First-principles data

FeGe2 (101) (I4/mcm, tetragonal), 9.4 Å thick by DFT (PBEsol) (remark: not the ground state) -> work function 4.5 eV
In2PAs (P-4m2) by DFT (r2SCAN) -> electron effective mass m* 0.04 m_e
CrB-type SrSi (001), 4.1 Å thick by DFT (PBE) -> work function 2.4 eV
BeTiCTe (11-20) (R3m, rhombohedral), 10.0 Å thick by DFT (PBE) (remark: doubtful: it includes the strain energy of another functional's geometry) -> surface formation energy -1.5 J/m2
Ni2RhTe4 (C2/m, monoclinic) by LAK (remark: doubtful: it includes the strain energy of another functional's geometry) -> enthalpy of mixing ΔH_mix from the C2/m end members Rh3Te4 and Ni3Te4 -1.921 meV atom⁻¹
Ga2AlSb3 (11-20) (P3m1, trigonal), 8.8 Å thick by HSE06@PBE -> computed E_g^dir 1.622 eV
Ca6BiSiN2 (Fm-3m), neutral Ca vacancy, 40-atom cell by rev-vdW-DF2 -> electronic density of states near the Fermi level (within about 0.4 eV) 0.616 states/eV per atom
body-centered cubic K (001), 13.0 Å thick by PET-OMat-S (machine-learned potential) -> surface formation energy 0.1 J/m2; vs measured: K (Im-3m): mean surface energy = 0.12 J/m²
TiRuIr2O8 (Pmmm, orthorhombic), substitutional F impurity at the O site (F_O) (next to 2 Ir and 1 Ru), site fraction 1/16 by DFT (PBE) -> a 3.129 Å, lattice parameter b 6.553 Å, lattice parameter c 6.430 Å, doped-site bond distance d_avg, averaged over the 3 nearest neighbours 2.112 Å, per-atom volume change ΔV/V_0 1.704 %
SnSSe (C2/m, monoclinic), nanosheet, 2L by DFT-LDA -> energy of cleavage 0.2 J/m2
CoNi2Si6 (100) (Immm, orthorhombic), 3.8 Å thick by DFT-LDA (remark: doubtful) -> electronic density of states near the Fermi level (within about 0.2 eV) 0.305 states/eV per atom
In4AlP2As3 (C2, monoclinic) by PET-OMAD-S (machine-learned potential) -> B_0 61 GPa
Suzuki-type Li6MgCl8, neutral vacant Cl site (Va_Cl) (5-fold site), 30-atom supercell by DFT (PBEsol) -> net spin magnetisation per cell 1 Bohr magnetons, largest atomic spin magnetic moment 0.058 Bohr magnetons
chalcopyrite ZnGeP2 (110), 3.9 Å thick by PBE+D3 (remark: doubtful: it includes the strain energy of another functional's geometry) -> surface formation energy 0.8 J/m2
MgGe5O6 (Pmm2, orthorhombic) by DFT (r2SCAN) (remark: doubtful: it includes the strain energy of another functional's geometry) -> formation enthalpy -1.3 eV/atom
hexagonal ZnS (11-20), 7.6 Å thick by HSE06@PBE -> computed energy gap 3.9 eV; vs measured: bulk ZnS (P63mc): band gap = 3.87 eV
WTiSi2 (Imm2, orthorhombic), neutral vacant Ti site (Va_Ti), 32-atom supercell by DFT (PBE) -> electronic density of states near the Fermi level (within about 0.4 eV) 0.483 states/eV per atom
ZnLa2TiO6 (R-3, rhombohedral), neutral Zn-on-La antisite defect (Zn_La), 30-atom supercell by DFT (PBE) (remark: doubtful: the moment doesn't fit the electron count, so bands are partly filled on this k-mesh) -> net spin magnetisation per cell 0.518 Bohr magnetons, largest atomic spin magnetic moment 0.034 Bohr magnetons
KHg2, (110) thin film, about 11 Å thick, with zinc in place of the outermost mercury by DFT (PBEsol) -> work function 2.8 eV
CaCd3Ge (P4/nmm) by PET-MAD-S 1.6 (machine-learned potential) -> B_0 49 GPa
MnFeNi (I4mm, tetragonal), neutral Ni-on-Mn antisite defect (Ni_Mn), pure-element reservoirs, 54-atom supercell by DFT (r2SCAN) (remark: doubtful: it includes the strain energy of another functional's geometry) -> ΔE_f -0.6 eV
NbMoRu2 (P4/mmm, tetragonal), substitutional Zr impurity at the Nb site (Zr_Nb), site fraction 1/8 by DFT (PBE) -> electronic density of states near the Fermi level (within about 0.4 eV) 1.053 states/eV per atom
FeB (110) (I4_1/amd, tetragonal), 6.2 Å thick by DFT (r2SCAN) -> electronic density of states near the Fermi level (within about 0.2 eV) 0.502 states/eV per atom, spin polarisation of the electronic states near the Fermi level -41.50 %, largest atomic spin magnetic moment 2.190 Bohr magnetons
HfO2 (P42/nmc) by DFT (PBE) -> a 3.593 Å, lattice parameter c 5.251 Å, crystallographic density D_x 10.31 g/cc, nearest-neighbor distance averaged over all atoms 2.061 Å, smallest interatomic separation 2.061 Å; vs measured: HfO2 (phase not stated): density = 10.2 g/cm³